DFT results

MACE-MPA-0 (machine-learned potential) run on HfMoSi₄ (hafnium molybdenum silicide) [P4/mmm] (remark: without LO-TO splitting) finished: highest-frequency Γ mode without LO–TO splitting = 376 cm⁻¹
PBEsol run on PdTe2 [P-3m1], +1.6% biaxial strain in the (0001) plane (remark: without LO-TO splitting) finished: highest-frequency Γ mode without LO–TO splitting = 178 cm⁻¹
PBE run on InAl2SbAs2 [I-4m2] (remark: without LO-TO splitting) finished: highest-frequency Γ mode without LO–TO splitting = 344 cm⁻¹
PBEsol run on MgPb2S2Se [I4/mmm] (remark: without LO-TO splitting) finished: highest-frequency Γ mode without LO–TO splitting = 267 cm⁻¹
PBEsol run on BeZnS₂ (beryllium zinc sulfide) [P-4m2] (remark: without LO-TO splitting) finished: highest-frequency Γ mode without LO–TO splitting = 566 cm⁻¹
PBEsol run on InScN₂ (indium scandium nitride) [R3m] (remark: without LO-TO splitting) finished: highest-frequency Γ mode without LO–TO splitting = 587 cm⁻¹
PBEsol run on cubic GaAs, ε_biax = -1.5% in the (111) plane (remark: without LO-TO splitting) finished: highest-frequency Γ mode without LO–TO splitting = 277 cm⁻¹ [experiment: unstrained GaAs (F-43m): highest zone-centre phonon = 267.5 cm⁻¹ (zone-centre TO phonon)]
PBEsol run on Cd₃Se₂Te [P-3m1] (remark: without LO-TO splitting) finished: highest-frequency Γ mode without LO–TO splitting = 156 cm⁻¹
PBEsol run on scheelite WCaO₄ (remark: without LO-TO splitting) finished: highest-frequency Γ mode without LO–TO splitting = 903 cm⁻¹ [experiment: highest zone-centre phonon = 912 cm⁻¹ (scheelite, quoted from earlier observation)]
PBEsol run on NbFeSb [F-43m] (remark: without LO-TO splitting) finished: highest-frequency Γ mode without LO–TO splitting = 271 cm⁻¹
PBEsol run on rock salt HfB [Fm-3m] (remark: without LO-TO splitting) finished: highest-frequency Γ mode without LO–TO splitting = 472 cm⁻¹
PET-OMAD-S (machine-learned potential) run on CaPt₅ intermetallic [P6/mmm] (remark: without LO-TO splitting) finished: highest-frequency Γ mode without LO–TO splitting = 237 cm⁻¹